C14H16NiO2P2Se4 (P-1): theory against experiment

### Volume
| source | value | notes |
|---|---|---|
| r²SCAN+rVV10 | 11.73 Å³/atom | calculated |
| measured | 12.31 Å³/atom | 125 K, diffraction |